First-principles data

| Crystal | Symmetry | Theory | Result | measured |
|---|---|---|---|---|
| cobalt fluoride (CoF2) | P42/mnm | PBE+U | spin magnetic moment of Co 2.62 μ_B | ordered moment 2.57 μB (rutile, powder, for Co, neutron diffraction) |
| europium (Eu) | Im-3m | optB86b-vdW | C33 20.8 GPa; C44 19.5 GPa; C66 19.5 GPa | - |